DFT results

compound, symmetry, case, functional, remark, highest zone-center phonon [cm⁻¹], measured
TiV2MoO6, R3, -, DFT-r2SCAN, doubtful; without LO-TO splitting, 619, -
tetragonal LaLuCu2O2Te2, P4mm, -, DFT-r2SCAN, without LO-TO splitting, 455, -
monoclinic PbZn3Se2Te2, Cm, -, DFT-r2SCAN, without LO-TO splitting, 215, -
Cd2SnGeP4, I-4, "+3.6% biaxial strain in the (100) plane, other dimensions held", DFT-r2SCAN, without LO-TO splitting, 329, -
CuZnInSe3, Cm, -, PET-OMat-S+D3(BJ) (machine-learned potential), without LO-TO splitting, 230, -
rhombohedral LiTlO, R-3m, -, MACE-MPA-0+D3(BJ) (machine-learned potential), without LO-TO splitting, 501, -
wurtzite GaAs, P63mc, -, DFT-r2SCAN, without LO-TO splitting, 265, "GaAs (P63mc): highest zone-centre phonon = 267 cm⁻¹ (nanostructure, Raman scattering at room temperature)"
tetragonal CaAgYZn, P4mm, -, DFT-PBEsol, without LO-TO splitting, 179, -
LiNbO3-type ZnTiO3, R3c, +1.5% biaxial strain in the (0001) plane, DFT-r2SCAN, without LO-TO splitting, 766, -
monoclinic Zr3TiP2S4, Pm, -, HSE06+D3(BJ), without LO-TO splitting, 426, -
cubic Pt4Mg3In5, P-43m, -, DFT-PBEsol, without LO-TO splitting, 240, -
tetragonal CoAg5, P4/mmm, -, DFT-PBEsol, without LO-TO splitting, 213, -